Calculated properties

formula; space group; system; lab value; theory; remark; result
Mn4Si7; P-4c2, no. 116; -0.8% uniaxial deformation along [001]; -; HSE06; -; electron band mass 1.50 m0
germanium(II) selenide; P6_3/mmc, no. 194; -; GeSe (Pnma): volume 22.91 Å³/atom (diffraction); PBEsol; -; average volume per atom 22 Å^3/atom
Ta8V; I4/mmm, no. 139; -; -; mBEEF; -; calculated band gap 0.0 eV
CrIr6Ta; P4/mmm, no. 123; -; -; r2SCAN+SOC; -; "DOS within ~0.2 eV of EF 0.651 states/eV per atom; highest spin magnetic moment among all atomic sites 2.567 μB; magnitude of the largest atomic orbital magnetic moment 0.050 μB"
Hf10PdPt; C2/m; -; -; PBEsol; -; K0 124 GPa
Fe2La3O7; I4/mmm, no. 139; -; -; MACE-MPA-0 (machine-learned potential); -; K0 137 GPa
NiPtSn8; C222, no. 21; -; -; SevenNet-0 (machine-learned potential); -; "G_Hill 11.47 GPa; isotropic Young's modulus in the Voigt–Reuss–Hill (VRH) scheme 32.22 GPa; Poisson's ratio (Voigt–Reuss–Hill average) 0.404; longitudinal sound speed in the polycrystalline material 2.928 km s⁻¹; transverse elastic wave velocity in the polycrystal 1.174 km s⁻¹; θD from elastic constants 137.2 K"
Co5Al4; I4/mmm; -; -; PBEsol; -; average volume per atom 12 Å^3/atom
K2NaGeOF5; I4mm; +1.5% biaxial strain in the (110) plane; -; GW (G0W0@r2SCAN); -; calculated band gap 7.2 eV
BaPb2Te3; P-3m1, no. 164; -; -; evGW0@PBEsol; -; "calculated min. direct gap 1.755 eV; median optical transition energy 3.361 eV"
BaMnP2V; I-4m2, no. 119; -; -; rVV10; doubtful; K0 60 GPa
Pt4BSi; C2/m; -; -; AM05; doubtful: it includes the strain energy of another functional's geometry; ΔHf -0.5 eV per atom
AlSe2; P-1, no. 2; -; -; r2SCAN+D3(BJ); -; average volume per atom 26 Å^3/atom
C2H8IN; C2/m, no. 12; pressurized to 1.5 GPa; -; DD-r2SCANH; -; calculated band gap 7.3 eV
ThSi2-type YSi2; I41/amd; -; YSi2 (phase not stated): band gap 0 eV (metallic, no gap); HISS; -; calculated band gap 0.0 eV
CuSn6Te2; P-62m, no. 189; -; -; HSE06; -; average volume per atom 27 Å^3/atom
B2CoFe2; P4/mbm, no. 127; -; -; r2SCAN; doubtful; average volume per atom 9 Å^3/atom
FePd3Pt5; Imm2; spins ferromagnetic; -; optB86b-vdW; doubtful: it includes the strain energy of another functional's geometry; ΔHf -0.1 eV per atom
Nb3TaTi4; P4/mmm; -; -; PBEsol; -; lowest ω_opt(Γ) (< 0 if imaginary) 34.70 1/cm
Mg7Se5Te2; R3m, no. 160; uniaxially strained by +2% along [11-20], zero transverse strain; -; mBEEF; -; calculated min. direct gap 2.524 eV
AlBiS; Cmc2_1, no. 36; under biaxial strain of -3% in the (001) plane, other dimensions fixed; -; r2SCAN; doubtful; strain energy per atom 16.66 meV per atom
C4H8N2O2Se; P-1; -; -; rVV10; doubtful; harmonic average of the effective mass of holes over crystal directions 3.346 m0
LaPdCuGa; R3m; -; -; PET-OMat-S (machine-learned potential); without LO-TO splitting; maximum zone-center phonon frequency (no LO-TO splitting) 192 1/cm
Ta7Mo; R-3m; +3.6% uniaxial strain along [1-100], other dimensions held; -; r2SCAN; -; calculated band gap 0.0 eV